Simulation summary

crystal; symmetry; system; theory; remark; result; measured
Ga2Al3Sb4As; R3m; -; PET-OMAD-S (machine-learned potential); without LO-TO splitting; highest zone-center phonon frequency 344 cm-1; -
Mn2SbO6; P4_2/mnm; -; PBE+U; -; net magnetic moment 0.78 μB/atom; -
KZn2BO3Cl2; R32; (0001) biaxial strain, ε = +0.8%; PBE+D3; -; calculated band gap 3.88 eV; unstrained KZn2BO3Cl2 (R32): optical gap 6.42 eV (UV absorption edge)
lead zirconium titanium oxide Pb2ZrTiO6; Pmm2; (100) biaxial strain, ε = +0.5%; PBEsol; -; volume 13.6 Å³/atom; -
magnesium nickel cobalt oxide MgNiCo4O8; F-43m; -; PBEsol; doubtful; net magnetic moment 0.14 μB/atom; -
Cd4TeSeS2; Cm; -; MS2; -; hole mass (harmonic mean over directions) 0.302 m_e; -
YCrO3; Pnma; -1% biaxial strain in the (001) plane; PBE; not the ground state; "longest distance from Y to its first shell of neighbours 2.656 Å; strain normal to the (001) plane 0.927 %"; -
vanadium niobium nitride VNb5N6; P-6m2; (11-20) biaxial strain, ε = +1%; PET-OMAD-S (machine-learned potential); -; volume 10.3 Å³/atom; -
trigonal Te; P3_121; -; PBE; -; calculated smallest direct gap 0.177 eV; band gap 0.32 eV (300 K, direct)
h-BN; P6_3/mmc; uniaxial strain ∥ [11-20]: +1.6%; GFN1-xTB (tight binding); without LO-TO splitting; highest zone-center phonon frequency 1235 cm-1; unstrained BN (hexagonal, AA' stacking, P63/mmc): highest zone-centre phonon 1366 cm⁻¹ (Raman spectroscopy)
CsCl-type RuTi; -; -; PBE; -; "density of states within about 0.2 eV of the Fermi level 0.272 states/eV per atom; mean Fermi velocity 6.324 10⁵ m/s; shear modulus (Hill average) 108.1 GPa; Young's modulus (Hill average) 277.8 GPa; elastic constant C11 414.1 GPa; elastic constant C12 114.9 GPa"; -
HfGeSi2O8; P2/m; -; MACE-MPA-0+D3(BJ) (machine-learned potential); -; formation energy -2.78 eV/atom; -
PbTiO2S; Pmm2; -; LDA; doubtful: it includes the strain energy of another functional's geometry; formation energy -1.97 eV/atom; -
lanthanum nickel tin hydride LaNiSnH2; P6_3/mmc; uniaxial strain ∥ [0001]: +3%; PET-OMat-S (machine-learned potential); -; volume 15.1 Å³/atom; -
manganese zinc selenide MnZnSe2; P3m1; -2.4% biaxial strain parallel to (11-20), zero out-of-plane strain; BLYP; -; net magnetic moment 1.25 μB/atom; -
chromium ruthenium arsenide CrRuAs2; Pmc2_1; -; PBEsol; -; formation energy -0.23 eV/atom; -
In2PAs; P-4m2; -; PET-OMat-S (machine-learned potential); -; volume 28.0 Å³/atom; -
L12 TiPt3; -; -; LDA; -; lowest optical phonon at the zone centre (negative if imaginary) 108.3 cm⁻¹; -
Y2Mn2O7; Fd-3m; +1.5% biaxial strain in the (001) plane, other dimensions held; SCAN; -; net magnetic moment 0.55 μB/atom; unstrained Y2Mn2O7 (Fd-3m): saturation moment per atom 0.4818 μB (powder, 5 K, magnetization versus field)
CdSiN2; R3m; -; r²SCAN; doubtful: it includes the strain energy of another functional's geometry; formation energy -0.18 eV/atom; -
ScHf4N5; I4/m; -1% uniaxial strain along [110]; PBE; -; "density of states within about 0.2 eV of the Fermi level 0.267 states/eV per atom; energy relative to the unstrained cell 1.629 meV/atom; uniaxial stress, positive in tension -4.401 GPa"; -
barium aluminum tantalum oxide Ba2AlTaO6; P4/mmm; -; MACE-MPA-0 (machine-learned potential); -; formation energy -3.07 eV/atom; -
NiGaZn2 intermetallic; P4/mmm; +1.5% biaxial strain parallel to (001), zero out-of-plane strain; PET-OMAD-S (machine-learned potential); -; "energy relative to the unstrained cell 3.834 meV/atom; mean in-plane stress, positive in tension 2.793 GPa"; -
SrSc2SnO6; R32; -; PW91; doubtful: it includes the strain energy of another functional's geometry; formation energy -2.81 eV/atom; -